{"formula": "sylvanite AgAuTe4", "xc": "BEEF-vdW, Reuss's bound, as under hydrostatic pressure", "bulk modulus [GPa]": 25, "expt.": "bulk modulus 41.1 GPa (low-pressure monoclinic P2/c, single crystal, 300 K, high-pressure XRD)"}